DFT results

[GGA-PBEsol] (100)-oriented BaO2Zn surface (space group Pnma), thickness t = 11.9 Å: electron affinity χ = 1.77 eV
[r²SCAN] Ti3FeRh2 (space group P4/mmm): volume per atom = 14.1 A^3/atom
[HISS] Pt7Ti (space group C2/m), Zr incorporated on the Ti sublattice, 1/4 substitution: electronic DOS in a window of about ±0.4 eV centered on the Fermi energy = 0.571 states/eV per atom
[r²SCAN] GaHf2Pt9 (space group P4/mmm), neutral Pt vacancy (site 3 of 4), simulation box of 24 atoms: electronic DOS in a window of about ±0.4 eV centered on the Fermi energy = 0.389 states/eV per atom
[r²SCAN+SOC] (010)-oriented Pt2Ti surface (space group Immm), thickness t = 9.4 Å: electronic DOS in a window of about ±0.2 eV centered on the Fermi energy = 0.932 states/eV per atom
[rVV10] AsSe2 (space group C2): volume per atom = 26.9 A^3/atom
[GGA-PBEsol] AuNi3Sn6 (space group R-3m): E_f = -0.26 eV per atom
[r²SCAN+rVV10] B20 CoSi (space group P213), Rh substituting for Si, 1 in 16: energy of substitution = 2.54 eV
[HSE] Zn3Ta2O8 (space group C2/c), Au substituting for Zn (site 2 of 2), 1 in 6: computed largest energy gap near the Fermi level = 1.838 eV, computed E_gap (HOMO-LUMO) = 1.838 eV, net spin magnetic moment per cell = 1 μB, largest local spin magnetic moment μ_spin = 0.497 μB [expt.: undoped Zn3Ta2O8 (C2/c): band gap = 4.5 eV (powder, UV-Vis diffuse reflectance)]
[r²SCAN+SOC] CaGaRh2Si (space group P4/nmm): E_f = -0.93 eV per atom
[WC] TaRh2 (space group Cmcm), (010) surface, 11.9 Å film: electronic DOS in a window of about ±0.2 eV centered on the Fermi energy = 0.780 states/eV per atom
[r²SCAN+SOC] L12 Co3Ta (space group Pm-3m), W incorporated on the Ta sublattice, W doping level: 12.5%: electronic DOS in a window of about ±0.4 eV centered on the Fermi energy = 0.787 states/eV per atom